Simulation summary

NiY<sub>2</sub>SiO<sub>6</sub> (space group R-3) | r2SCAN | maximum spin magnetic moment on a single atom 1.678 Bohr magnetons
TiFeCoGa (space group F-43m) | r2SCAN (remark: without LO-TO splitting) | ω<sub>max</sub>(Γ) 292 cm^-1
L12 TiIr<sub>3</sub> (space group Pm-3m), +2% biaxial strain in the (001) plane | TPSS | electronic density of states near the Fermi level (within about 0.2 eV) 0.669 states/eV per atom | average band velocity magnitude at E<sub>F</sub> 4.805 10⁵ m/s
ScAlO3 (space group P21/m) | MACE-MPA-0 (machine-learned potential) | volume 12.2 Å3/atom; vs experiment: ScAlO3 (Pnma): volume 9.30 Å³/atom (293 K, diffraction)